DFT results

HfGeSi$_{2}$O$_{8}$ (space group No. 12) / HSE06@PBE / computed bandgap energy 5.2 eV
ordered Ga$_{0.5}$In$_{0.5}$N (space group No. 8) / GGA-PBE (remark: doubtful) / harmonic average of the effective mass of holes over crystal directions 0.702 m_e
ordered InTe$_{0.5}$Se$_{0.25}$S$_{0.25}$ (space group No. 156) / PET-MAD-S 1.6+D3(BJ) (machine-learned potential) / bulk elastic modulus 27 GPa
Y$_{2}$Bi$_{2}$AsCl (space group No. 156) / LDA+SOC / density of states within about 0.4 eV of the Fermi energy 0.725 states/eV per atom
Pb2SnTiO6 (space group P4mm), -4.5% biaxial strain in the (001) plane, other dimensions held / HSEsol / computed lowest direct band-gap energy E$_{dir}$ 3.389 eV
CuAlNBr (space group I212121), -0.8% biaxial strain in the (001) plane / PET-MAD-S 1.6 (machine-learned potential) / energy difference ΔE with respect to the unstrained lattice 1.323 meV/atom / average in-plane stress (tensile positive) -1.654 GPa
WCrO$_{6}$, nanosheet, in-plane strain: +3%, biaxial / GGA-PBE (remark: doubtful) / ionization potential (IP) 9.0 eV
In$_{2}$GaYN$_{4}$ (space group No. 82) / HSE06@PBE / computed lowest direct band-gap energy E$_{dir}$ 2.196 eV
ordered NbZr$_{0.5}$Ti$_{0.5}$O$_{4}$ (space group No. 25) / MACE-MPA-0 (machine-learned potential) / atomic volume 11 Å³ per atom
K$_{5}$AuO$_{2}$I$_{2}$ (space group No. 55), at a pressure of 2 GPa / GGA-PBEsol / unit cell dimension a 6.952 angstrom / unit cell dimension b 13.62 angstrom / c-axis length 5.323 angstrom / theoretical density 4.468 g/cm^3 / average nearest-neighbor distance 2.594 angstrom / minimum first-shell coordination distance d$_{min}$ of O 2.011 angstrom [experimental value: K5AuO2I2 (Pbam): a = 7.204, b = 14.027, c = 5.511 Å (diffraction, on the paper's own axes)]
CsSbP$_{2}$O$_{8}$ (space group No. 147), [0001] axis strained uniaxially by +1.6% / GGA-PBEsol / mean transverse normal strain -0.273 %
B$_{4}$N$_{3}$As (space group No. 12), in the unit cell of B$_{4}$N$_{3}$P / rVV10 / average nearest-neighbor distance 1.528 angstrom / mean distance between the arsenic site and the 3 closest atoms 2.030 angstrom